First-principles data

formula & symmetry & system & functional & remark & highest optical phonon frequency at Γ [cm⁻¹] & measured \\
\hline
InGaSe2 & - & sheet, -0.8% uniaxial strain in its plane, at right angles to a shortest lattice vector & PET-OMat-S (machine-learned potential) & without LO-TO splitting & 254 & - \\
CuIn2 & P-3m1 & - & r²SCAN & without LO-TO splitting & 174 & - \\
alumotantite (aluminum orthotantalate) & - & +1.6% biaxial strain in the (010) plane & GGA-PBEsol & without LO-TO splitting & 828 & - \\
R8 Si & R-3 & +1% biaxial strain in the (0001) plane & PET-MAD-S 1.6 (machine-learned potential) & without LO-TO splitting & 466 & unstrained Si (Fd-3m): highest zone-centre phonon = 523 cm⁻¹ (298 K, Raman scattering) \\
tetragonal MgZnO2 & P4/mmm & +2% uniaxial strain along [100], other dimensions held & rigid-ion Morse (force field) & without LO-TO splitting & 650 & - \\
tetragonal Cs6CdZnBr10 & I-42m & - & PET-OMAD-S (machine-learned potential) & without LO-TO splitting & 218 & - \\
ZnSe & F-43m & on the lattice of ZnS & PET-MAD-S 1.6 (machine-learned potential) & without LO-TO splitting & 266 & unstrained ZnSe (zincblende, F-43m): highest zone-centre phonon = 207 cm⁻¹ (Raman scattering) \\
tetragonal ZnMnO3 & I4/mcm & - & PET-OMat-S (machine-learned potential) & without LO-TO splitting & 795 & - \\